hexagonal La2O3, under 6 GPa by PET-OMAD-S (machine-learned potential) (remark: doubtful: it relaxed to a cell whose proportions differ from the given one's by over 8%) → shear modulus (Hill average) 118.6 GPa, Young's modulus (Hill average) 297.5 GPa, elastic constant C11 447.4 GPa, elastic constant C12 80.95 GPa, elastic constant C13 129.2 GPa, elastic constant C33 270.7 GPa
cubic HfIr3 in Pm-3m, cubic by DFT-PBE → energy of formation -0.8 eV per atom
MgCu2-type ZrZn2, [001] axis strained uniaxially by -1% by DFT-r2SCAN → density of states within about 0.2 eV of the Fermi level 1.202 states/eV per atom, energy relative to the unstrained cell 0.779 meV/atom, uniaxial stress, positive in tension -1.510 GPa
rock-salt RbF by DFT-PBEsol → volume 22 Å³ per atom [observed: volume 22.43 Å³/atom (diffraction)]
YGaN2 in P-4m2 by DFT-PBEsol → volume 14 Å³ per atom
tetragonal HfNbCN in I41md, tetragonal by PET-OMat-S (machine-learned potential) → bulk modulus 257 GPa
anatase TiO2, under 3 GPa by Buckingham (force field) → lowest optical phonon at the zone centre (negative if imaginary) 227.3 cm⁻¹
zinc-blende CdSe by DFT-PBE → volume 30 Å³ per atom [observed: CdSe (P63mc): volume 28.05 Å³/atom (diffraction)]
face-centered cubic Ti, under 8 GPa by GFN1-xTB (tight binding) → volume 18 Å³ per atom [observed: Ti (P63/mmc) at ambient pressure: volume 17.66 Å³/atom (diffraction)]
O3-NaRhO2, -3% isotropic strain within the (0001) plane by DFT-PBEsol → strain normal to the (0001) plane 2.953 %
cubic TiWIrAl in F-43m, cubic by optB88-vdW → volume 15 Å³ per atom
AgLi in I41/amd, on the lattice of AgAl by DFT-PBEsol (remark: without LO-TO splitting) → top optical phonon 351 cm⁻¹
cubic MgAgSb in F-43m, cubic by LAK → density of states within about 0.4 eV of the Fermi level 0.122 states/eV per atom
tetragonal AgAl in I41/amd, tetragonal by PET-OMAD-S (machine-learned potential) (remark: without LO-TO splitting) → top optical phonon 289 cm⁻¹
cubic Rb2Se by DFT-r2SCAN → Poisson's ratio (Hill average) 0.308, longitudinal speed of sound in a polycrystal 2.759 km/s, transverse speed of sound in a polycrystal 1.452 km/s, elastic Debye temperature 137.5 K
rhombohedral KNbO3 in R3m, -1.5% biaxial strain in the (0001) plane by GW (G₀W₀@PBE) → calculated smallest direct gap 4.123 eV
hexagonal SiC in P-6m2, hexagonal, -1% isotropic strain within the (0001) plane by rev-vdW-DF2 → lowest optical phonon at the zone centre (negative if imaginary) 66.45 cm⁻¹
cubic MgPb3S4 in Pm-3m, cubic by DFT-r2SCAN (remark: doubtful: the cell and its end members may not have kept one structure) → energy of mixing from PbS and MgS in the Fm-3m structure 126.6 meV/atom
orthorhombic ZrScN2 in Pmmn, orthorhombic, (2,2) superlattice by DFT-PBEsol → elastic Debye temperature 800.5 K
ZrTi3C4 in Pm-3m by DFT-PBEsol → energy of formation -0.8 eV per atom
CuPt-type InAlP2 by GFN1-xTB (tight binding) → volume 24 Å³ per atom
rhombohedral SrHgO2 in R-3m, rhombohedral, -1.5% isotropic strain within the (0001) plane by MACE-MPA-0 (machine-learned potential) → energy relative to the unstrained cell 2.669 meV/atom, mean in-plane stress, positive in tension -1.368 GPa
rutile RuO2 by DFT-PBE → volume 11 Å³ per atom [observed: volume 10.45 Å³/atom (diffraction)]
GaBP2 in P-4m2 by DFT-PBEsol (remark: doubtful: the gap is so narrow that the bands may be inverted) → hole mass (harmonic mean over directions) 0.237 m_e
rhombohedral AlScIn2N4 in R-3m, rhombohedral by DFT-r2SCAN → hole mass (harmonic mean over directions) 0.593 m_e
cubic TaWTi2 in F-43m, cubic by DFT-PBEsol → energy of formation 0.0 eV per atom
monoclinic CuAl in P2/m, monoclinic, at the lattice parameters of AgAl by DFT-r2SCAN → mean distance to the nearest neighbour 2.738 Å, mean distance from the Cu site to its 12 nearest neighbours 2.850 Å
rock-salt SrS in Fm-3m, cubic, [111] axis strained uniaxially by +1.2% by PET-OMAD-S (machine-learned potential) → energy relative to the unstrained cell 0.710 meV/atom, uniaxial stress, positive in tension 0.744 GPa
monoclinic Mg6Bi3Sb in Cm, monoclinic by DFT-PBE → energy of formation -0.3 eV per atom
AgAl3 in P4/mmm by DFT-PBEsol → energy of formation 0.0 eV per atom
beta-cristobalite SiO2 in I-42d, tetragonal, -1.5% isotropic strain within the (110) plane by optB88-vdW → energy relative to the unstrained cell 1.794 meV/atom, mean in-plane stress, positive in tension -1.316 GPa
HfSiC2 in P-4m2 by PET-OMat-S+D3(BJ) (machine-learned potential) → lowest optical phonon at the zone centre (negative if imaginary) 194.4 cm⁻¹